Calculated properties

When CuAu-ordered InGaP2 (P-4m2, no. 115) is calculated with mBJ, the electron effective mass m* is 0.16 m₀. Experiment gives InGaP2 (alloy, F-43m) an electron mass of 0.092 m_e (film, optically detected cyclotron resonance).
When CoTeI (P2_1/m, no. 11) is calculated with r2SCAN+rVV10 (remark: doubtful), the electron effective mass m* is 0.48 m₀.
When PbGa2Se2Te2 (Cccm) is calculated with r2SCAN, the electron effective mass m* is 0.26 m₀.
When calcium fluorosilicate (CaSiF6) (R-3, no. 148) is calculated with SCAN, the electron effective mass m* is 0.58 m₀.